Computed values

Within r2SCAN+rVV10, Bi2PtO6 in P321 is found to have a V/N of 13.7 Å^3/atom. Within DFT-r2SCAN, KRu4O8 in I4/m is found to have a V/N of 11.8 Å^3/atom. In the lab, it shows a volume of 11.72 Å³/atom (diffraction). Sr2AsN3 in Cmc2_1, orthorhombic (no spin) was studied in DFT-r2SCAN, where its V/N equals 17.3 Å^3/atom. Within HSEsol, Li2Mg4BeSe6 in I-4, tetragonal is found to have a V/N of 22.0 Å^3/atom. Within DFT-r2SCAN, SrCa2RuH8 in P-3m1, trigonal is found to have a V/N of 12.2 Å^3/atom. Within r2SCAN+rVV10, CrZn3P4 in P-1, triclinic is found to have a V/N of 16.7 Å^3/atom. Within r2SCAN+U, V4SiCO8 in P-1, triclinic is found to have a V/N of 11.5 Å^3/atom. Pt2In2Te5 in P-3 was studied in r2SCAN+rVV10, where its V/N equals 30.2 Å^3/atom. Within DFT-r2SCAN, Hf2Mn2CoGa in C2/m, monoclinic is found to have a V/N of 15.2 Å^3/atom. FePdSnGeS4 in P2_1/c, monoclinic was studied in r2SCAN+rVV10, where its V/N equals 17.8 Å^3/atom. Hf2VO6 in P4_2/mnm, tetragonal was studied in r2SCAN+U, where its V/N equals 11.6 Å^3/atom. Within DFT-r2SCAN, In3MoO6 in Ia-3 is found to have a V/N of 12.9 Å^3/atom. CuIn2WO4 in P-1 was studied in DFT-r2SCAN, where its V/N equals 13.8 Å^3/atom. MgHf3Mo in C2/m, monoclinic was studied in DFT-r2SCAN, where its V/N equals 20.8 Å^3/atom. KClO3 in I-42m was studied in DFT-r2SCAN, where its V/N equals 17.6 Å^3/atom. Experiment gives KClO3 (P21/m) a volume of 17.05 Å³/atom (diffraction). Ti2VN4 in Fd-3m, cubic was studied in DFT-r2SCAN, where its V/N equals 10.4 Å^3/atom. Within DFT-r2SCAN, BeB2O4 in Pc is found to have a V/N of 7.0 Å^3/atom. Within r2SCAN+rVV10, FeScAlCrTe6 in Cm, monoclinic is found to have a V/N of 29.2 Å^3/atom. Within DFT-r2SCAN, MnSi in P2_1/c, monoclinic is found to have a V/N of 11.7 Å^3/atom. Experiment gives MnSi (P213) a volume of 11.82 Å³/atom (diffraction). Within DFT-r2SCAN, Y3O5 in P6_3/mcm, hexagonal is found to have a V/N of 12.2 Å^3/atom. Sr4Sb2O9 in P321, trigonal was studied in DFT-r2SCAN, where its V/N equals 15.3 Å^3/atom. Within r2SCAN+rVV10, Pb3O2 in Cmme, orthorhombic is found to have a V/N of 22.0 Å^3/atom. HfFe11Co4Be32 in F-43m, cubic was studied in DFT-r2SCAN, where its V/N equals 8.9 Å^3/atom. alpha-Bi5O7I was studied in r2SCAN+D4, where its V/N equals 19.5 Å^3/atom. In experiments on it, the volume is 19.24 Å³/atom (diffraction).